With DFT (r2SCAN), we obtain for Ni3Pt4Cr in I4/mmm (-2.4% uniaxial strain along [001]) (remark: doubtful) a mean atomic volume of 13.3 Å³/atom.
With HSE06+D3, we obtain for PtSnTiS6 in R3 (+2% biaxial strain in the (0001) plane) a mean atomic volume of 21.5 Å³/atom.
Calculations on GaAlPAs in Pmm2 (at 3 GPa) with DFT (PBEsol) yield a mean atomic volume of 20.8 Å³/atom.
With DFT (PBEsol), we obtain for LiRbGeF6 in P312 (+2% biaxial strain in the (11-20) plane) a mean atomic volume of 15.8 Å³/atom.
Calculations on HgO in P63mc with MACE-MPA-0 (machine-learned potential) (remark: doubtful: it relaxed to a cell whose proportions differ from the given one's by over 8%) yield a mean atomic volume of 18.7 Å³/atom. In the lab, HgO (Imm2) shows a volume of 16.13 Å³/atom (diffraction).
With DFT (PBEsol), we obtain for ordered Ta0.5Nb0.5Ir3 in P-6m2 (+3% biaxial strain in the (0001) plane) a mean atomic volume of 15.3 Å³/atom.
Calculations on MoCo2Ni in P4/mmm with vdW-DF-C09 yield a mean atomic volume of 11.2 Å³/atom.
With DFT (PBEsol), we obtain for NiMoNb2Ti2 in P4mm (-3% biaxial strain in the (110) plane) a mean atomic volume of 15.1 Å³/atom.
Calculations on V5CdC2 in Immm with PET-OMat-S (machine-learned potential) yield a mean atomic volume of 12.2 Å³/atom.
Calculations on PbRh2As in Pmc21 with DFT (r2SCAN) yield a mean atomic volume of 18.2 Å³/atom.
Calculations on MgS in P3m1 with DFT (r2SCAN) yield a mean atomic volume of 22.6 Å³/atom. In the lab, MgS (Fm-3m) shows a volume of 17.61 Å³/atom (diffraction).
Calculations on Al2Sc3Y3N8 in R3m with HISS+SOC yield a mean atomic volume of 11.6 Å³/atom.
With DFT (r2SCAN), we obtain for Ta2FeBa3O9 in P-3m1 (-3% biaxial strain in the (0001) plane) a mean atomic volume of 13.1 Å³/atom.
With HSE06+D3, we obtain for Sn2TiZr2Se10 in P3m1 (-1.6% uniaxial strain along [1-100]) a mean atomic volume of 25.3 Å³/atom.
With DFT (PBEsol), we obtain for Pu2O2S in P-3m1 a mean atomic volume of 16.5 Å³/atom. As measured, it has a volume of 18.13 Å³/atom (diffraction).
Calculations on LiGe2 in R-3m (+1% uniaxial strain along [0001]) with DFT (LDA) yield a mean atomic volume of 18.6 Å³/atom.